DFT results

| Crystal | Symmetry | Case | Theory | Remark | Result | experimental value |
|---|---|---|---|---|---|---|
| gallium antimonide | - | point defect Si(Sb), 1-in-16 replacement | LAK | doubtful: it includes the strain energy of another functional's geometry | substitution energy E_sub 0.95 eV | - |
| CrGeO4 | I41md | (100) surface, 9.3 Å thick layer | HSE03 | - | magnetic moment per atom 0.33 μB/atom | - |
| Zr2VFe3 | R-3m | point defect Na(Zr), 1-in-8 replacement | MS-B86bl | doubtful | electronic DOS in a window of about ±0.4 eV centered on the Fermi energy 0.824 states/eV per atom; spin polarisation of the electronic states near the Fermi level -2.60 %; total spin moment per cell 11.67 Bohr magnetons; max. atomic spin moment m_s 2.020 Bohr magnetons | - |
| TaMo15 | Pm-3m | neutral point defect Ta(Mo) (site 1 of 4), supercell of 32 atoms | PBEsol | - | electronic DOS in a window of about ±0.4 eV centered on the Fermi energy 0.567 states/eV per atom | - |
| tetragonal strontium titanate | - | vanadium substituting for strontium, 1-in-8 replacement | SCAN0 | doubtful | calculated widest band gap in the vicinity of the Fermi level 2.517 eV | undoped SrTiO3 (perovskite, I4/mcm): band gap 3.26 eV (single crystal, 3 K, optical absorption) |
| GeBi2Te4 | R-3m | point defect Ta(Ge), 1-in-4 replacement | HSE06 | doubtful: it includes the strain energy of another functional's geometry | substitution energy E_sub 0.99 eV | - |
| BaGaAl | P-6m2 | (11-20) surface, 13.3 Å thick layer | PBEsol+D3(BJ) | - | work function φ 3.14 eV | - |
| InSn2Te3 | P-3m1 | (11-20) surface, 4.4 Å film | PBEsol | - | surface energy 0.26 J m⁻² | - |
| Ti5Mo3 | P4/mmm | - | PET-OMAD-S (machine-learned potential) | without LO-TO splitting | highest-frequency Γ mode without LO–TO splitting 268 1/cm | - |
| Ba4ZnAl | P4/mmm | neutral point defect Ba(i), supercell of 24 atoms | r2SCAN | doubtful: a label or description may not fit the structure that was computed | largest displacement magnitude among host-lattice atoms 3.088 Å | - |
| BaCaMnCoO5 | I4/mmm | - | HSE06 | - | magnetic moment per atom 0.78 μB/atom | - |
| HfO2 | Pbcn | - | HSEsol+SOC | - | calculated lowest direct band-gap energy E_dir 6.343 eV | HfO2 (monoclinic, P21/c): smallest direct gap 5.61 eV (powder, 300 K, diffuse reflectance) |